Computed values

Crystal  Symmetry  System  Theory  Remark  Result  lab value
YSc3InN5  #160  S_N (site 5 of 5), 1 in 20  DFT (PBE)  doubtful  substitution energy E_sub 0.48 eV  -
face-centered cubic palladium(111) slab  -  6.7 Å film  DFT (PBEsol)  -  avg. NN distance r_NN 2.740 angstrom; slab thickness between the outermost nuclei 4.474 angstrom; shortest interatomic distance d_min 2.740 angstrom  -
SnGe  P3m1  -  DFT (PBE)  -  a 4.384 angstrom; c lattice constant 10.85 angstrom  -
FeTeO4F  #15  -  PBE0  not the ground state  maximum local spin moment 4.101 μ_B  -
Ge2CO2  #119  -  r²SCAN+D3(BJ)  -  heat of formation -0.81 eV/atom  -
bcc molybdenum  -  In_Mo, 1 in 32  r2SCAN meta-GGA  -  substitution energy E_sub 0.82 eV  -
InScZnO4(11-20) slab  #160  5.1 Å film  DFT (PBEsol)  -  avg. NN distance r_NN 1.963 angstrom; slab thickness between the outermost nuclei 3.519 angstrom; shortest interatomic distance d_min 1.885 angstrom  -
ordered Sn0.5Ge0.25Si0.25  #160  neutral Sn_Ge, 28-atom cell, from the pure elements  DFT (PBEsol)  -  E_f 0.15 eV  -
HfSSe  #156  sheet, 2 layers  DFT (PBE)  -  ionization potential 5.70 eV  -
rock-salt ZnO  Fm-3m  -  r2SCAN meta-GGA  -  average volume per atom 9.7 Å^3/atom  ZnO (P63mc): volume 11.80 Å³/atom (diffraction)
In2GaSe3  #8  -  PET-OMat-S+D3(BJ) (machine-learned potential)  -  polycrystalline shear modulus in the Voigt-Reuss-Hill approximation 16.00 GPa; isotropic Young's modulus in the Voigt–Reuss–Hill (VRH) scheme 40.51 GPa; isotropic Poisson ratio (VRH) 0.266  -
ordered Sn0.5Ge1.5SiN4  #6  neutral V_N (site 3 of 8), 42-atom cell  DFT (PBEsol)  doubtful: the moment doesn't fit the electron count, so bands are partly filled on this k-mesh  total spin moment per cell 0.556 μ_B; maximum local spin moment 0.032 μ_B  -
KO3Br(11-20) slab  #160  9.1 Å film  HSE06 hybrid DFT  -  electron affinity (EA) 1.64 eV  -
ordered InP0.5As0.5(11-20) slab  #160  4.2 Å film  DFT (PBEsol)  -  ionization potential 5.25 eV  -
Ta8Co3Ni  #89  -  PET-OMat-S (machine-learned potential)  -  heat of formation -0.24 eV/atom  -
NiCu6(001) slab  #12  7.6 Å film  MEAM (force field)  -  specific surface energy 1.44 J m⁻²  -